Simulation summary

At the B1WC level, Hf1 Pb1 S3 in R3c, #161 (under biaxial strain of -0.8% in the (0001) plane) shows a computed smallest direct gap of 2.171 eV. At the PBEsol level, Co4 Fe1 Zn1 in C2/m, #12 shows a density of states within about 0.2 eV of the Fermi level of 0.842 states/eV per atom, a spin polarisation near the Fermi level of -54.39 % and a largest spin moment on one atom of 2.489 μB. According to PBEsol, Ge2 Mn1 Ni1 Sr1 in F222, #22 (I-4m2 ordered phase) has a net magnetic moment of 0.55 μB per atom. According to MACE-MPA-0 (machine-learned potential), Ta12FeOs3 in I4/mmm has a volume of 17.0 Å³ per atom. At the PBEsol level, Ba2CdS3 in Pnma (+1.8% shear strain between [100] and [001]) shows an energy relative to the unstrained cell of 0.702 meV/atom and a shear stress of 0.459 GPa. According to PBEsol, Cd1 Fe1 Ga5 in Ama2, #40 has a volume of 15.8 Å³ per atom. According to MACE-MPA-0 (machine-learned potential), Ba2 La1 O6 Ta1 in R-3, #148 (+1.5% [1-100] uniaxial strain) has a volume of 16.7 Å³ per atom. At the SevenNet-0+D3(BJ) (machine-learned potential) level, Ag2 Cl6 K1 P1 in R3, #146 (remark: doubtful: it relaxed to a cell whose proportions differ from the given one's by over 8%) shows a volume of 31.3 Å³ per atom. At the MS1 level, Fe3Si in Fm-3m (no spin) shows a volume of 10.3 Å³ per atom. Measurements on Fe3Si (Fm-3m) find a volume of 11.24 Å³/atom (diffraction). According to r2SCAN, Cl3 H4 P1 Pb1 in R3, #146 has a hole mass (harmonic mean over directions) of 0.267 m_e. At the optB86b-vdW level, FeNiAs in P-62m (spins 120° order) shows a net magnetic moment of 0.00 μB per atom. According to r2SCAN, Co1 Cr1 Pt2 in P4/mmm, #123 (under biaxial strain of +1.5% in the (001) plane) (remark: doubtful) has a mean Fermi velocity of 2.772 10⁵ m/s. According to PET-OMat-S (machine-learned potential), TiAl3-type Pd3In in I4/mmm (-3% uniaxial strain along [100]) has a volume of 16.4 Å³ per atom. According to PBEsol+DMFT, Co2 Fe4 Mn1 Pd1 in Pmmm, #47 has a largest lasting moment of a d shell in the paramagnet of 2.568 μB and a largest instantaneous moment of a d shell of 3.063 μB. At the HSE06 level, Ru3CoAgAl4 in Fmm2 (+3.6% biaxial strain in the (001) plane, other dimensions held) shows a spin polarisation near the Fermi level of -19.21 % and a largest spin moment on one atom of 2.409 μB. At the MACE-MPA-0 (machine-learned potential) level, Cu1 Ni5 Si4 in P4/mmm, #123 shows an elastic constant C44 of 67.54 GPa and a Poisson's ratio (Hill average) of 0.393. According to PBEsol, Co7 Ti3 in C2/m, #12 has a volume of 11.3 Å³ per atom. According to PBEsol, Cd2 Li1 Sc1 Te4 in I-42m, #121 has a lowest optical phonon at the zone centre (negative if imaginary) of 35.27 cm⁻¹. At the RPA@r2SCAN level, Ca1 Hf1 N2 in I4_1/amd, #141 shows a formation energy of -1.58 eV per atom. According to GAM, Ir5Pd in P4/mmm has a lowest optical phonon at the zone centre (negative if imaginary) of 77.00 cm⁻¹. At the LDA level, As4 Li2 Sr3 Zn2 in P-3m1, #164 shows a density of states within about 0.4 eV of the Fermi level of 0.048 states/eV per atom. At the PBEsol level, SnGaSiN3 in Cc shows a mean electron effective mass of 0.38 electron masses. According to HSE06, In2 S1 Se2 in Immm, #71 (in the Sc2SSe2 lattice) has a computed smallest direct gap of 1.034 eV. At the optPBE-vdW level, F2 Ge1 O6 P2 in P-3, #147 shows a mean electron effective mass of 0.79 electron masses. According to HSE12s, MgSc2Rh in P4/mmm has a computed band gap of 0.00 eV. At the HSE06 level, Al1 C1 O1 Y1 in R-3m, #166 shows a computed smallest direct gap of 1.978 eV and a hole mass (harmonic mean over directions) of 0.392 m_e. At the HSE06+D3(BJ) level, C4 Cl3 Co1 Ge1 O4 in R3, #146 (at 1 gigapascals) shows a volume of 17.9 Å³ per atom. At the BLYP level, In2AlSb3 in I4/mmm shows a density of states within about 0.2 eV of the Fermi level of 0.613 states/eV per atom. According to r2SCAN, TaNb5C6 in R32 (-1% biaxial strain in the (0001) plane) has a density of states within about 0.4 eV of the Fermi level of 0.399 states/eV per atom, an energy relative to the unstrained cell of 4.683 meV/atom and a mean in-plane stress, positive in tension of -5.748 GPa. According to HSE06, Hg4 Mg3 Se2 Te5 in R3m, #160 (+0.8% [0001] uniaxial strain) has a computed band gap of 0.55 eV. At the r2SCAN level, Ni1 O3 Zr1 in R-3, #148 (in the NiTiO3 lattice) shows a largest spin moment on one atom of 1.639 μB. According to r2SCAN, Au1 Pd2 Sn1 in P4/mmm, #123 (remark: without LO-TO splitting) has a highest zone-center phonon frequency of 182 cm⁻¹.